* CaCu5-type Ni5La (space group P6/mmm): PBEsol volume 13.7 Å³/atom; vs measured: volume 14.42 Å³/atom (diffraction)
* NiRb2Te2 (space group Immm): PBE volume 34.9 Å³/atom
* Au2Pd (space group I4/mmm): PBE volume 17.2 Å³/atom
* CuAgGa2Se4 (space group I-4): PBEsol volume 22.9 Å³/atom
* hexagonal close-packed Li: rSCAN volume 21.2 Å³/atom; vs measured: volume 21.34 Å³/atom (78 K, diffraction)
* Al3Ni2Co (space group Cmmm): EAM (force field) volume 13.2 Å³/atom
* rutile-type OsO2: MACE-MPA-0 (machine-learned potential) volume 10.9 Å³/atom; vs measured: volume 10.75 Å³/atom (diffraction)
* ordered Mg0.75Zn0.25O (space group R-3m): MACE-MPA-0+D3(BJ) (machine-learned potential) volume 9.5 Å³/atom
* GaAlInScO6 (space group R3): MACE-MPA-0 (machine-learned potential) volume 10.8 Å³/atom
* antifluorite Li2S (space group Fm-3m): PET-MAD-S 1.6 (machine-learned potential) volume 15.3 Å³/atom; vs measured: volume 15.62 Å³/atom (diffraction)
* hexagonal close-packed Rh: LDA volume 13.3 Å³/atom; vs measured: Rh (Fm-3m): volume 13.75 Å³/atom (diffraction)
* MgZnO2 (space group R-3m): MACE-MPA-0 (machine-learned potential) volume 9.9 Å³/atom
* InAgRbCsBr6 (space group F-43m): PBEsol volume 32.3 Å³/atom
* VNb2Si6 (space group C222): PBEsol volume 13.8 Å³/atom
* Nb2CTe (space group Imm2): PBE volume 16.5 Å³/atom
* Li2MnFeAs2O8 (space group Pmc21): r2SCAN (remark: not the ground state) volume 11.3 Å³/atom
* InAlCdO4 (space group Imma): MACE-MPA-0 (machine-learned potential) volume 12.5 Å³/atom
* InTi (space group Imma): SevenNet-0 (machine-learned potential) volume 19.7 Å³/atom
* skippenite (Bi2Se2Te) (space group R-3m): PET-MAD-S 1.6+D3(BJ) (machine-learned potential) volume 30.7 Å³/atom; vs measured: volume 29.43 Å³/atom (diffraction)
* ScAlN2 (space group R-3m): PBE volume 10.0 Å³/atom
* AlGaInN3 (space group P21): PET-OMAD-S+D3(BJ) (machine-learned potential) volume 12.0 Å³/atom
* ordered Zn0.25Cd0.75Te (space group P-43m): SevenNet-0 (machine-learned potential) volume 34.6 Å³/atom
* ordered MgTe0.5Se0.5 (space group P-4m2): PBEsol volume 29.6 Å³/atom
* Ti2SrBaO6 (space group Imm2): rigid-ion Morse (force field) (remark: doubtful) volume 12.5 Å³/atom